[r²SCAN] NbAs2 (C2/m, No. 12): volume = 18.2 Å³ per atom [expt.: volume = 18.01 Å³/atom (295 K, diffraction)]
[r²SCAN] CaIr2Ge2 (I4/mmm): volume = 17.9 Å³ per atom
[r²SCAN] CaCu2O4 (I4_1/a, No. 88): volume = 10.9 Å³ per atom
[r²SCAN] TbCdGa (P-62m): volume = 22.0 Å³ per atom
[r²SCANh] alpha-SrSiO3 (C2/c, No. 15): volume = 14.8 Å³ per atom [expt.: volume = 14.87 Å³/atom (293 K, diffraction)]
[r²SCAN] Y3ScO (Pm-3m, No. 221): volume = 23.5 Å³ per atom
[HSE06] RbCuHfTe3 (P21/m): volume = 32.3 Å³ per atom
[r²SCAN+rVV10] LiCuAl2Te4 (I-4): volume = 28.1 Å³ per atom
[r²SCAN+rVV10] Ti3SnO (Pm-3m, No. 221): volume = 14.8 Å³ per atom
[r²SCAN+rVV10] Ga2TeSe2 (Cc, No. 9): volume = 26.5 Å³ per atom [expt.: Ga2TeSe2 (I41md): volume = 28.26 Å³/atom (diffraction)]
[r²SCAN] Sc3SeS2 (P6_3mc, No. 186): volume = 18.7 Å³ per atom
[HSE06] Cu2Ga2TeS3 (C2): volume = 20.9 Å³ per atom